DFT results

Ge₃Sn (space group P6₃mc, #186) by PET-OMat-S (machine-learned potential) (remark: without LO-TO splitting) -> top optical phonon 253 cm-1
BiCd₂ (space group P6/mmm, #191) by PBE (remark: without LO-TO splitting) -> top optical phonon 122 cm-1
Ge₃Si₅ (space group P3m1, #156), -0.5% biaxial strain in the (0001) plane by Tersoff (force field) (remark: without LO-TO splitting) -> top optical phonon 517 cm-1
Al₂BaHfO₆ (space group R32, #155) by r2SCAN (remark: without LO-TO splitting) -> top optical phonon 764 cm-1
ClNi₂P (space group P4̄m2, #115), +1% biaxial strain in the (001) plane by MACE-MPA-0 (machine-learned potential) (remark: without LO-TO splitting) -> top optical phonon 360 cm-1
CuKN₂Nb (space group P4̄m2, #115) by SevenNet-0 (machine-learned potential) (remark: without LO-TO splitting) -> top optical phonon 401 cm-1
Cd₆S₄SeTe (space group P3m1, #156) by Stillinger-Weber (force field) (remark: without LO-TO splitting) -> top optical phonon 369 cm-1
O₂Zr (space group Pca2₁, #29), -0.5% biaxial strain in the (001) plane by PBEsol (remark: without LO-TO splitting) -> top optical phonon 719 cm-1; vs measured: unstrained O2Zr (monoclinic, P21/c): highest zone-centre phonon 753 cm⁻¹ (powder, Raman spectroscopy)
cubic perovskite MgO₃Ti by PBE (remark: without LO-TO splitting) -> top optical phonon 615 cm-1; vs measured: MgO3Ti (R-3): highest zone-centre phonon 714 cm⁻¹ (powder, 293 K, Raman spectroscopy)
PbSi₁₁ (space group Cm, #8) by PET-MAD-S 1.6 (machine-learned potential) (remark: without LO-TO splitting) -> top optical phonon 506 cm-1
Al₂LaLuO₆ (space group P4/mmm, #123) by SevenNet-0 (machine-learned potential) (remark: without LO-TO splitting) -> top optical phonon 853 cm-1
GeSi₃ (space group P3m1, #156), +1% biaxial strain in the (10-10) plane by GFN1-xTB (tight binding) (remark: without LO-TO splitting) -> top optical phonon 437 cm-1; vs measured: Si0.75Ge0.25 (diamond-type random alloy, Fd-3m): highest zone-centre phonon 502 cm⁻¹ (film, 300 K, Raman scattering)
As₂Pd₂Sr (space group I4/mmm, #139), at 4 GPa by LDA (remark: without LO-TO splitting) -> top optical phonon 249 cm-1
Cd₃SeTe₂ (space group P3m1, #156) by LDA (remark: without LO-TO splitting) -> top optical phonon 187 cm-1
NbSe2, sheet, -0.5% biaxial strain in its plane by r2SCAN (remark: without LO-TO splitting) -> top optical phonon 296 cm-1
NZr (space group Fm3̄m, #225), on the lattice of TiN by PBE (remark: without LO-TO splitting) -> top optical phonon 710 cm-1
AsSSe₂Tl₃ (space group Cm, #8), -1.6% uniaxial strain along [001] by PBE (remark: without LO-TO splitting) -> top optical phonon 328 cm-1
Si2CO6 (space group C2) by PBE (remark: without LO-TO splitting) -> top optical phonon 1150 cm-1
Al₂NP (space group P3m1, #156) by PBEsol (remark: without LO-TO splitting) -> top optical phonon 644 cm-1
CaF₄Pb (space group R3̄m, #166), +2% biaxial strain in the (0001) plane, other dimensions held by PBEsol (remark: without LO-TO splitting) -> top optical phonon 308 cm-1
GeRu₄Si₃ (space group R3, #146), +3.6% biaxial strain in the (11-20) plane, other dimensions held by PBEsol (remark: without LO-TO splitting) -> top optical phonon 414 cm-1
Li₂O₆TaV (space group R3, #146) by PBE (remark: without LO-TO splitting) -> top optical phonon 874 cm-1
HfO₈Sn₃ (space group C222, #21) by r2SCAN (remark: without LO-TO splitting) -> top optical phonon 781 cm-1
AlCuO₂ (space group P6₃/mmc, #194), on the lattice of ScCuO2 by PBE (remark: without LO-TO splitting) -> top optical phonon 644 cm-1; vs measured: unstrained AlCuO2 (delafossite, R-3m): highest zone-centre phonon 767 cm⁻¹ (powder, Raman spectroscopy)